Calculations on the (110) surface of ZrTiN2 [P4/mmm] (6.6 Å film) with PET-OMat-S (machine-learned potential) yield a surface energy γ of 1.05 J/m2. With DFT (PBE), we obtain for InAl2GaP4 [Cm] an atomic volume of 22.1 Å³ per atom. With DFT (PBE), we obtain for ordered Si0.5Ge0.5 [Iba2] an electronic density of states near the Fermi level (within about 0.4 eV) of 0.149 states/eV per atom. Calculations on a slab cut parallel to the (110) plane of iron rhodium (FeRh) (about 8 Å thick, with Mg for the outermost Fe) with r2SCAN meta-GGA yield an electronic density of states near the Fermi level (within about 0.2 eV) of 0.423 states/eV per atom, an electron spin polarization in an energy window around E_F of -19.45 % and a maximum atom-resolved spin moment of 3.324 Bohr magnetons. Calculations on Al substituting for Ga in YSc2Ga2N5 [R-3m] (1 in 6) with DFT (PBE) yield a calculated largest energy gap near the Fermi level of 0.888 eV and a calculated energy of the lowest unoccupied state relative to the highest occupied state of 0.888 eV. Calculations on the zinc-blende cadmium selenide(110) surface (4.3 Å film) with DFT (PBEsol) yield a calculated band gap of 1.87 eV. As measured, bulk CdSe (zincblende, F-43m) has a band gap of 1.7 eV (300 K). Calculations on the HfTaC2(11-20) surface [R-3m] (9.6 Å film) with DFT (PBE) (remark: doubtful: it includes the strain energy of another functional's geometry) yield a surface energy γ of 3.59 J/m2. With revPBE, we obtain for a sheet of 1T-CrTe2 [P-3m1] (4 layers) a calculated band gap of 0.00 eV. With DFT (PBEsol), we obtain for the (100) surface plane of zirconium disulfide (ZrS2) [Pca21] (6.4 Å film) a valence band maximum below the vacuum level of 4.26 eV. Experiment gives ZrS2 (P-3m1) an ionisation energy of 6.9 eV (single crystal, (001) face, photoemission threshold). With r2SCAN meta-GGA, we obtain for the (110) surface of zinc-blende AlAs [F-43m] (16.2 Å film) a valence band maximum below the vacuum level of 5.62 eV. In experiments on AlAs (F-43m), the ionisation energy is 6 eV. With SevenNet-0 (machine-learned potential), we obtain for Cl_O (site 2 of 7) in LaTa3O9 [C2/m] (1 in 18) a substitution energy of 2.69 eV. Calculations on the B2AsSb(11-20) surface [P3m1] (5.3 Å film) with LAK (remark: doubtful: it includes the strain energy of another functional's geometry) yield a surface energy γ of 1.09 J/m2. Calculations on substitutional vanadium on the tantalum site in ordered Ta0.5Nb0.5C [P3m1] (1 in 9) with DFT (PBEsol) yield a substitution energy of 0.42 eV. Calculations on MgZn4S4Se [R3m] with PET-MAD-S 1.6 (machine-learned potential) yield an E_f of -1.11 eV/atom. With MACE-MPA-0 (machine-learned potential), we obtain for Ga_V⁰ in Mg2GaVP4 [I-4] (32-atom cell, from the pure elements) an E_form of -0.09 eV. Calculations on the ScTaMnCo(110) surface [P4mm] (6.5 Å film) with r2SCAN meta-GGA (remark: doubtful) yield a surface energy γ of 2.53 J/m2.